Simulation summary

With rVV10, we obtain for Sn2H2Cl4 (P2_1/c) an average volume per atom of 24.5 A^3/atom.

With EAM (force field), we obtain for TiMo7 (Cmmm) ((100) plane strained biaxially by -2%) an average volume per atom of 15.5 A^3/atom.

Calculations on gamma-brass Au9In4 ((001) plane strained biaxially by -1.5%) with DFT (PBEsol) yield an average volume per atom of 18.2 A^3/atom. Experiment gives unstrained Au9In4 (P-43m) a volume of 18.34 Å³/atom (diffraction).

Calculations on beta-WB (Cmcm) with HSE06 hybrid DFT yield an average volume per atom of 10.3 A^3/atom. Experiment gives WB (I41/amd) a volume of 10.27 Å³/atom (diffraction).

With HSE06 hybrid DFT, we obtain for Hg7O3Cl2 (Pbcm) ((001) plane strained biaxially by +2%) an average volume per atom of 23.9 A^3/atom. When unstrained Hg7O3Cl2 (Pbcm) is measured, the volume is 22.09 Å³/atom (diffraction).

Calculations on ordered Zr0.5Ti1.5B (P-1) ((100) plane strained biaxially by -0.75%) with HSE06 hybrid DFT yield an average volume per atom of 13.7 A^3/atom.

Calculations on HgPb4S3Se2 (I4/mmm) with HSE06 hybrid DFT yield an average volume per atom of 27.4 A^3/atom.

Calculations on cubic antiperovskite Sr3SiO (Pm-3m) with r2SCAN meta-GGA yield an average volume per atom of 25.6 A^3/atom. Measurements on Sr3SiO (Pnma) find a volume of 25.54 Å³/atom (diffraction).

Calculations on Sc2NiVO6 (R3) with MACE-MPA-0 (machine-learned potential) yield an average volume per atom of 11.1 A^3/atom.

Calculations on Cd2ZnSSe2 (Cmc2_1) (uniaxially strained by +2.4% along [100]) with PET-OMat-S (machine-learned potential) yield an average volume per atom of 26.5 A^3/atom.

With DFT-LDA, we obtain for Sn2Sb2Te3S2 (Cm) ((100) plane strained biaxially by -4.5%) an average volume per atom of 27.1 A^3/atom.

With r2SCAN meta-GGA, we obtain for UCo5Si3 (P4/mmm) (remark: doubtful) an average volume per atom of 12.9 A^3/atom.